Calculated properties

Q: What does vdW-DF give for an antimony-for-tin substitution in C4Si3Sn (P3m1) (under -1.5% of biaxial strain in the (0001) plane (on the ordered crystal's own axes), 1 in 4)?
A: The calculated widest gap near the Fermi level is 0.956 eV and the calculated gap between filled and empty levels is 0.000 eV.

Task: estimate the mBJ result for SnSi5N8 (R-3m).
Answer: calculated widest gap near the Fermi level 3.803 eV and calculated gap between filled and empty levels 3.803 eV

Q: What does mBJ give for kotoite-type B2Mg3O6?
A: The calculated widest gap near the Fermi level is 7.721 eV and the calculated gap between filled and empty levels is 7.721 eV.

Task: estimate the HSE06@PBE result for Na substituting for K (16-fold site) in K3LiGe4 (Pnma) (1 in 12).
Answer: calculated widest gap near the Fermi level 1.516 eV and calculated gap between filled and empty levels 1.516 eV

As measured, undoped S3Ti (P21/m) has a band gap of 1.3 eV.
Task: estimate the r2SCAN+D3(BJ) result for a nitrogen-for-sulfur substitution (site 2 of 3) in S3Ti (P21/m) (1 in 24).
Answer: calculated widest gap near the Fermi level 0.421 eV and calculated gap between filled and empty levels 0.000 eV

Q: What does LDA give for a selenium-for-nitrogen substitution (site 7 of 8) in GeN8Si5 (Pm) (1 in 16)?
A: The calculated widest gap near the Fermi level is 2.188 eV and the calculated gap between filled and empty levels is 0.000 eV.

Q: What does HSE06 give for a neutral vacancy on the oxygen sublattice (next to 2 Zr) in O6Pb2TiZr (Cm) (30-atom cell)?
A: The calculated widest gap near the Fermi level is 2.183 eV and the calculated gap between filled and empty levels is 1.470 eV.

Task: estimate the PBE0@PBE result for neutral antisite silicon on the germanium sublattice in GeN2OSi (Cm) (30-atom cell).
Answer: calculated widest gap near the Fermi level 5.866 eV and calculated gap between filled and empty levels 5.866 eV

Task: estimate the LDA result for a neutral vacancy on the antimony sublattice (3-fold site) in a sheet of Sb2Se3 (30-atom cell).
Answer: calculated widest gap near the Fermi level 0.681 eV and calculated gap between filled and empty levels 0.000 eV

In experiments on AlP (F-43m), the band gap is 2.45 eV (zincblende, 298 K, indirect).
Task: estimate the rSCAN result for zinc-blende AlP (F-43m).
Answer: calculated widest gap near the Fermi level 1.920 eV and calculated gap between filled and empty levels 1.920 eV

Q: What does LDA give for a two-dimensional structure of Mo2S3Se?
A: The calculated widest gap near the Fermi level is 1.771 eV and the calculated gap between filled and empty levels is 1.771 eV.

As measured, GeO2 (P42/mnm) has a band gap of 4.6 eV (rutile).
Q: What does HSE06@PBE give for rutile GeO2 (P42/mnm)?
A: The calculated widest gap near the Fermi level is 3.412 eV and the calculated gap between filled and empty levels is 3.412 eV.

Q: What does PBE give for a neutral Te vacancy (site 2 of 2) in Cd3Se2Te (P3m1) (36-atom cell)?
A: The calculated widest gap near the Fermi level is 0.470 eV and the calculated gap between filled and empty levels is 0.470 eV.

Task: estimate the WC result for a scandium-for-lutetium substitution in LuO3Y (P3m1) (1 in 6).
Answer: calculated widest gap near the Fermi level 4.185 eV and calculated gap between filled and empty levels 4.185 eV

Task: estimate the PBE0 result for a nitrogen-for-oxygen substitution (site 1 of 3) in GeO8Ti3 (C222) (12.5% N) (remark: doubtful).
Answer: calculated widest gap near the Fermi level 2.385 eV and calculated gap between filled and empty levels 2.385 eV

Experimentally, undoped NiO (R-3m) has a band gap of 4.0 eV (powder, O K-edge x-ray emission and absorption).
Q: What does HSE06 give for the neutral oxygen self-interstitial in NiO (R-3m) (28-atom cell)?
A: The calculated widest gap near the Fermi level is 4.450 eV, the calculated gap between filled and empty levels is 4.450 eV, the net spin moment of the cell is 0.000 μB and the largest spin moment on one atom is 1.633 μB.

Task: estimate the PBEsol result for a barium-for-cesium substitution in cubic Cs2I6Zr (12.5% Ba).
Answer: calculated widest gap near the Fermi level 1.595 eV and calculated gap between filled and empty levels 0.000 eV

As measured, Ga2AlN3 (alloy, P63mc) has a band gap of 4.09 eV (film, photoluminescence peak).
Q: What does HSE06@PBE give for a neutral Ga vacancy (site 2 of 2) in Ga2AlN3 (P63mc) (36-atom cell)?
A: The calculated widest gap near the Fermi level is 1.389 eV, the calculated gap between filled and empty levels is 0.691 eV, the net spin moment of the cell is 3 μB and the largest spin moment on one atom is 0.268 μB.

In experiments on In2O3 (Ia-3), the optical gap is 3.7 eV (roughly, the onset of strong absorption, above a weak onset, at an unstated temperature).
Task: estimate the PBEsol result for In2O3 (R3m).
Answer: calculated widest gap near the Fermi level 0.536 eV and calculated gap between filled and empty levels 0.536 eV

Task: estimate the r2SCAN result for Si substituting for Sc in ScAl2N3 (P63mc) (1 in 6) (remark: doubtful: the moment doesn't fit the electron count, so bands are partly filled on this k-mesh).
Answer: calculated widest gap near the Fermi level 3.613 eV and calculated gap between filled and empty levels 0.000 eV

As measured, BInO3 (R-3c) has a band gap of 5.3 eV (calcite type, powder).
Task: estimate the PBE0 result for calcite-type BInO3 (R-3c).
Answer: calculated widest gap near the Fermi level 5.447 eV and calculated gap between filled and empty levels 5.447 eV

Task: estimate the PBE result for Mo3Te8W (Imm2).
Answer: calculated widest gap near the Fermi level 0.743 eV and calculated gap between filled and empty levels 0.743 eV

Task: estimate the LDA result for HgO8SSeZn (Pm).
Answer: calculated widest gap near the Fermi level 1.642 eV and calculated gap between filled and empty levels 1.642 eV

As measured, O2Zr (P42/nmc) has a band gap of 5.8 eV (tetragonal).
Task: estimate the PBE result for t-O2Zr.
Answer: calculated widest gap near the Fermi level 4.078 eV and calculated gap between filled and empty levels 4.078 eV

Q: What does HSE06 give for the neutral nitrogen self-interstitial in Al3NO3 (R-3m) (28-atom cell)?
A: The calculated widest gap near the Fermi level is 2.896 eV, the calculated gap between filled and empty levels is 2.896 eV, the net spin moment of the cell is 1 μB and the largest spin moment on one atom is 0.488 μB.

When TiO2 (phase not stated) is measured, the band gap is 3.05 eV (at T above 800 K).
Task: estimate the HSE06 result for TiO2 (I4/m).
Answer: calculated widest gap near the Fermi level 3.057 eV and calculated gap between filled and empty levels 3.057 eV

Q: What does HSE06 give for neutral antisite germanium on the magnesium sublattice (site 2 of 2) in GeMg2N4Si (Pc) (32-atom cell) (remark: doubtful)?
A: The calculated widest gap near the Fermi level is 2.645 eV.

Task: estimate the WC result for Mg3Se2Te (P-3m1) (remark: doubtful: the k-points may have missed a band edge, or a crossing of bands).
Answer: calculated widest gap near the Fermi level 0.501 eV

Q: What does r2SCAN give for neutral antisite tin on the magnesium sublattice in Mg4O8SiSn (F-43m) (28-atom cell)?
A: The calculated widest gap near the Fermi level is 1.848 eV and the calculated gap between filled and empty levels is 1.032 eV.

Measurements on Si0.8Ge0.2 (alloy, amorphous) find an optical gap of 1.62 eV (film, hydrogenated (a-Si1-xGex:H), glow discharge).
Q: What does GFN1-xTB (tight binding) give for neutral antisite germanium on the silicon sublattice (site 1 of 4) in GeSi4 (C2/m) (30-atom cell)?
A: The calculated widest gap near the Fermi level is 0.457 eV and the calculated gap between filled and empty levels is 0.457 eV.

Task: estimate the PBEsol result for neutral antisite sulfur on the selenium sublattice (next to 1 Hf and 2 Zr) in a sheet of Hf2S3Se3Zr (27-atom cell).
Answer: calculated widest gap near the Fermi level 0.643 eV and calculated gap between filled and empty levels 0.643 eV

Task: estimate the PBEsol result for Cd substituting for Zn in Ba2ZnSb2 (C2/c) (1 in 6).
Answer: calculated widest gap near the Fermi level 0.254 eV and calculated gap between filled and empty levels 0.254 eV